Zn2MgSSe2 (Imm2)
functional: MACE-MPA-0 (machine-learned potential)
shear modulus (Hill average): 23.61 GPa
Young's modulus (Hill average): 62.09 GPa
Poisson's ratio (Hill average): 0.315
longitudinal speed of sound in a polycrystal: 4.650 km/s
transverse speed of sound in a polycrystal: 2.417 km/s
elastic Debye temperature: 280.6 K

CsPdO6Br (P312)
functional: PBEsol
calculated band gap: 1.32 eV

Ir2Y7Te2 (Imm2), biaxially strained by +1% in the (010) plane
functional: r2SCAN
density of states within about 0.4 eV of the Fermi level: 0.743 states/eV per atom
energy relative to the unstrained cell: 1.875 meV/atom
mean in-plane stress, positive in tension: 1.114 GPa

Ti3Re8Al (P3m1), -3% biaxial strain in the (0001) plane
functional: PET-OMat-S (machine-learned potential)
volume: 15.9 Å³/atom

Co3Fe2V2 (R3m), in the Mn2Fe2Co3 lattice
functional: r2SCAN
density of states within about 0.2 eV of the Fermi level: 0.970 states/eV per atom
spin polarisation near the Fermi level: -19.91 %
largest spin moment on one atom: 2.995 μB

Ni3PdGeSi3 (R3)
functional: HSE06
density of states within about 0.2 eV of the Fermi level: 0.223 states/eV per atom

Ti2HfSe6 (C2/m)
functional: r2SCAN+rVV10
volume: 23.2 Å³/atom

TiPd2Al (P63/mmc)
functional: HSE06
density of states within about 0.2 eV of the Fermi level: 0.464 states/eV per atom

ScAg2AsS4 (P2/m)
functional: PET-MAD-S 1.6+D3(BJ) (machine-learned potential)
shear modulus (Hill average): 22.44 GPa
Young's modulus (Hill average): 61.44 GPa
Poisson's ratio (Hill average): 0.369
longitudinal speed of sound in a polycrystal: 4.618 km/s
transverse speed of sound in a polycrystal: 2.102 km/s
elastic Debye temperature: 264.6 K

PdMoS4 (P21/c)
functional: mBEEF
volume: 16.7 Å³/atom

VCo2Ga (Fm-3m)
functional: PBEsol
calculated band gap: 0.00 eV

C18H12P4 (P-1), at 1 GPa
functional: HSE06+D3
lattice constant a: 5.366 Å
lattice constant b: 7.860 Å
lattice constant c: 10.04 Å
density: 1.445 g/cm³
mean distance to the nearest neighbour: 1.200 Å
shortest distance from C to its first shell of neighbours: 1.080 Å

1T-PdSe2
functional: revTPSS
density of states within about 0.2 eV of the Fermi level: 0.398 states/eV per atom
mean Fermi velocity: 5.450 10⁵ m/s

OsCoSr2O6 (I4/m)
functional: PBEsol
net moment: 0.42 μB/atom

AlZnY (P63/mmc)
functional: SevenNet-0 (machine-learned potential)
volume: 20.8 Å³/atom

Ni2La3O6 (I4/mmm), external pressure of 2 GPa
functional: r2SCAN
lattice constant a: 3.918 Å
lattice constant c: 19.39 Å
density: 7.032 g/cm³
mean distance to the nearest neighbour: 2.152 Å
shortest distance from Ni to its first shell of neighbours: 1.959 Å
longest distance from Ni to its first shell of neighbours: 1.959 Å
experimental value: Ni2La3O6 (I4/mmm) at ambient pressure: a = 3.969, c = 19.315 Å (298 K, diffraction)